YNiSn (Pnma): theory against experiment

### Volume
| source | value | notes |
|---|---|---|
| PBE | 20.55 Å³/atom | calculated |
| r2SCAN | 20.25 Å³/atom | calculated |
| r2SCAN+rVV10 | 20.01 Å³/atom | calculated |
| lab | 20.30 Å³/atom | diffraction |
| lab | 20.23 Å³/atom | diffraction |